DFT results

S3 Zr2 (No. 148), point defect Hf<sub>Zr</sub> (site 2 of 3), 1 in 16
functional: r2SCAN meta-GGA
cell length a: 6.270 Å
lattice parameter c: 18.56 Å
average nearest-neighbor distance at the 6-coordinate dopant site: 2.557 Å
per-atom volume change ΔV/V<sub>0</sub>: -0.207 %

Ir1 Y1 Zn1 (No. 157), point defect Cd<sub>Zn</sub>, 1 in 9
functional: HSE06 hybrid DFT
remark: doubtful: it includes the strain energy of another functional's geometry
energy of substitution: 0.44 eV

Na3CrO4 (I-42m), (100) surface, 5.0 Å film
functional: r2SCAN meta-GGA
⟨d<sub>NN</sub>⟩: 1.887 Å
vertical distance between the film's topmost and bottommost nuclei: 3.778 Å
shortest interatomic distance: 1.679 Å

Al5 W2 (No. 127), (100) surface plane, 18.2 Å film
functional: WC
calculated band gap: 0.00 eV

In6PAs2Sb3 (P1), Ga substituting for In (site 5 of 6), 1 in 12
functional: r2SCAN meta-GGA
cell length a: 4.426 Å
unit cell dimension b: 7.690 Å
lattice parameter c: 11.73 Å
average nearest-neighbor distance at the 4-coordinate dopant site: 2.594 Å
per-atom volume change ΔV/V<sub>0</sub>: -1.729 %

RhPt8Al2 (C2/m), (001) surface, 11.8 Å film
functional: WC
calculated band gap: 0.00 eV

ordered PbSe<sub>0.5</sub>Te<sub>0.5</sub> (No. 160), (11-20) surface plane, 8.7 Å film
functional: DFT-LDA
calculated band gap: 1.08 eV
experimental value: bulk PbSe0.5Te0.5 (alloy, Fm-3m): band gap = 0.3 eV (300 K, optical gap)

Al1 Ga4 P3 Sb2 (No. 8), (010) surface plane, 4.0 Å film
functional: optPBE-vdW
remark: doubtful: it includes the strain energy of another functional's geometry
γ<sub>surf</sub>: 0.57 J/m^2

Ti2InN (P63/mmc)
functional: r²SCAN+SOC
remark: doubtful: it includes the strain energy of another functional's geometry
formation energy: -1.22 eV/atom

Co1 Ir2 Ru1, film, in (100) orientation,, about 8 Å thick ({110} on the underlying tetragonal axes), with Ni for the outermost Ru
functional: HSE06 hybrid DFT
total magnetic moment per atom: 1.01 Bohr magnetons per atom

Au1 Co3 Cu4 Ru1 (No. 44)
functional: HSE06 hybrid DFT
total magnetic moment per atom: 0.89 Bohr magnetons per atom

Al1 Cu4 Y5 (No. 123), (101) surface plane, 10.1 Å film
functional: r2SCAN meta-GGA
γ<sub>surf</sub>: 1.49 J/m^2